First-principles data

According to PBEsol+U, NaZn₂GaO₄ (I4̄2m) has a calculated band gap of 2.23 eV.
In the lab, unstrained GaSb (zincblende, F-43m) shows a band gap of 0.67 eV (300 K). At the HSE06 level, gallium antimonide (GaSb) (biaxially strained by -2% in the (001) plane) shows a calculated band gap of 0.91 eV.
At the DD-RSH-CAM level, RbBeAs (P6̄m2) shows a calculated band gap of 1.68 eV.
According to r2SCAN50, LiI2 (P-1) has a calculated band gap of 4.16 eV.
As measured, RbYS2 (R-3m) has a band gap of 4.04 eV (doped, band edge in photoluminescence excitation). At the HSE06 level, RbYS₂ (P6₃/mmc) (biaxially strained by +2.25% in the (101̄0) plane) shows a calculated band gap of 3.29 eV.
In the lab, CaO (Fm-3m) at ambient pressure shows a band gap of 6.9 eV (direct, from optical data). At the r2SCAN level, rock-salt CaO (Fm-3m) (at 12 GPa) shows a calculated band gap of 4.16 eV.
At the HSE06 level, ordered In₀.₂₅Ga₀.₇₅P₀.₇₅As₀.₂₅ (R3m) (biaxially strained by -0.5% in the (0001) plane) shows a calculated band gap of 1.17 eV.
At the PBE0+SOC level, InGa₄Al₂Sb₇ (R3m) shows a calculated band gap of 1.10 eV.
At the HSE06 level, CdAlAsS (R3m) (at the lattice parameters of CdGaAsS) shows a calculated band gap of 2.08 eV.
At the LDA level, MgGa₂SiN₄ (I4̄2m) (biaxially strained by -1.5% in the (001) plane) shows a calculated band gap of 3.05 eV.
According to vdW-DF3-opt1, GaSbSeTe2 (Cm) has a calculated band gap of 0.00 eV.
At the HSE06 level, TbAgTe₂ (P4̄2₁m) shows a calculated band gap of 1.58 eV.
At the LDA (VWN) level, ordered Mg₀.₅Hg₀.₅O (C2/c) shows a calculated band gap of 2.03 eV.
According to HSE06, Ba3SrC8 (C2) has a calculated band gap of 3.44 eV.
According to HSE06, NbMoAl₁₀ (P312) has a calculated band gap of 0.00 eV.
According to r2SCAN, niobium monosulfide (NbS) (P6̄m2) (biaxially strained by +2% in the (101̄0) plane) has a calculated band gap of 0.00 eV.